Calculated properties

When ordered Ge$_{0.5}$Si$_{2.5}$N$_4$ (Pm, no. 6) (under biaxial strain of -1.2% in the (100) plane) is calculated with PET-MAD-S 1.6 (machine-learned potential), the volume is 11 Å³ per atom.
We ran PBE+D3(BJ) on β-bismuth monoiodide (under biaxial strain of +3% in the (001) plane) and found that its volume is 41 Å³ per atom. In the lab, unstrained BiI (C2/m) shows a volume of 39.78 Å³/atom (diffraction).